First-principles data

Formula  Space group  Case  experiment  Method  Result
Mg<sub>2</sub>GeSe<sub>4</sub>  Pnma  -  band gap 2.02 eV (orthorhombic, single crystal)  DFT-HSE06  computed min. direct gap 2.55 eV; computed E<sub>g</sub> (with SOC) 2.30 eV
SrAl<sub>2</sub>ThO<sub>6</sub>  I4/mmm  (112) facet  -  DFT-r2SCAN  surface energy per unit area 1.69 J/m²
MgPt<sub>4</sub>Sn<sub>7</sub>  P-43m  (110) facet  -  DFT-r2SCAN  surface energy per unit area 0.79 J/m²
CoNi<sub>3</sub>Pt<sub>2</sub>  C2/m  -  -  DFT-r2SCAN  cell volume per atom 12.5 Å³ per atom
GaAsSe  Pnma  -  -  DFT-HSE06  computed bandgap energy 2.03 eV
(CO<sub>2</sub>)(TeF<sub>6</sub>)  Cmmm  -  -  r2SCAN+rVV10  magnetization M 0.00 μB per atom
SnSe  Pnma  -  SnSe (Fm-3m): volume 27.27 Å³/atom (diffraction)  r2SCAN+rVV10  cell volume per atom 28.0 Å³ per atom
Na2Ho3Ir4Ge10  P4/mbm  -  -  DFT-r2SCAN  cell volume per atom 19.3 Å³ per atom
Na<sub>2</sub>Zr<sub>2</sub>In<sub>2</sub>N  P-3m1  -  -  r2SCAN+rVV10  heat of formation -0.69 eV per atom
BaCaSiO<sub>4</sub>  P3  -  -  DFT-r2SCAN  calculated density 4.39 g/cm3; E<sub>hull</sub> (compound itself excluded from the hull) 24 meV per atom; cohesive energy per atom 6.16 eV per atom
Ta<sub>2</sub>W<sub>7</sub>  Im-3m  non-spin-polarized  -  DFT-r2SCAN  cell volume per atom 16.3 Å³ per atom
RbHf<sub>4</sub>N<sub>5</sub>  P6<sub>3</sub>/mmc  -  -  DFT-r2SCAN  calculated density 10.89 g/cm3; cohesive energy per atom 6.69 eV per atom; DOS at the Fermi level 0.165 per eV per atom
EuCo<sub>5</sub>P<sub>3</sub>  Cmcm  -  -  DFT-r2SCAN  computed bandgap energy 0.00 eV
cubic perovskite lanthanum aluminate  -  -  volume 11.11 Å³/atom (diffraction)  DFT-r2SCAN  cell volume per atom 10.9 Å³ per atom
ordered BeSe<sub>0.75</sub>S<sub>0.25</sub>  P-43m  -  -  DFT-HSE06  heat of formation -0.99 eV per atom
Hf<sub>2</sub>Ni<sub>2</sub>Pd<sub>3</sub>Pt  Cm  -  -  DFT-r2SCAN  magnetization M 0.00 μB per atom
CaCdW2O8  C2/m  -  -  PBE0  heat of formation -2.25 eV per atom
K<sub>2</sub>Si<sub>2</sub>H<sub>7</sub>  R3  -  -  DFT-r2SCAN  computed bandgap energy 3.02 eV
NaAgTa<sub>2</sub>O<sub>6</sub>  C2/m  -  -  DFT-r2SCAN  shear elastic modulus 33 GPa; Young modulus 87 GPa
Ba<sub>4</sub>Nb<sub>12</sub>O<sub>19</sub>  I4/mmm  -  -  DFT-r2SCAN  shear elastic modulus 105 GPa; Young modulus 266 GPa
GdCuO<sub>3</sub>  R-3c  -  -  r2SCAN+U  calculated density 8.21 g/cm3; E<sub>hull</sub> (compound itself excluded from the hull) 85 meV per atom
La<sub>15</sub>Pt<sub>7</sub>Ge<sub>9</sub>  P2<sub>1</sub>/m  -  -  DFT-r2SCAN  calculated density 8.28 g/cm3; E<sub>hull</sub> (compound itself excluded from the hull) 111 meV per atom; cohesive energy per atom 5.32 eV per atom; DOS at the Fermi level 0.63 per eV per atom
La<sub>2</sub>CuGa<sub>3</sub>  P6/mmm  -  -  DFT-r2SCAN  computed bandgap energy 0.00 eV
MgZn<sub>2</sub>O<sub>3</sub>  P2<sub>1</sub>/c  -  -  DFT-r2SCAN  heat of formation -2.02 eV per atom
Ba<sub>3</sub>SrBi<sub>2</sub>RhIrO<sub>10</sub>  C2  -  -  DFT-r2SCAN  cell volume per atom 16.0 Å³ per atom
MgCdS2  R-3m  -  -  r2SCAN+rVV10  magnetization M 0.00 μB per atom
MnGaAl2  I4/mmm  -  -  DFT-r2SCAN  cell volume per atom 14.6 Å³ per atom
CdGa<sub>2</sub>Se<sub>4</sub> (cadmium gallium selenide)  C222<sub>1</sub>  -  -  r2SCAN+rVV10  shear elastic modulus 14 GPa; Young modulus 38 GPa
AuScHf<sub>2</sub>N<sub>2</sub>  P6<sub>3</sub>/mmc  (20-21) facet  -  DFT (LDA)  surface energy per unit area 1.97 J/m²
Lu<sub>2</sub>MgGeO<sub>6</sub>  P2<sub>1</sub>/c  -  -  DFT-HSE06  computed min. direct gap 6.56 eV; calculated density 8.46 g/cm3; E<sub>hull</sub> (compound itself excluded from the hull) 26 meV per atom
Dy<sub>2</sub>O<sub>3</sub> (dysprosium oxide)  R-3m  non-spin-polarized  Dy2O3 (cubic, Ia-3): density 8.157 g/cm³  DFT-r2SCAN  calculated density 9.16 g/cm3
Sc3SiC  Cmcm  -  -  DFT-r2SCAN  heat of formation -0.73 eV per atom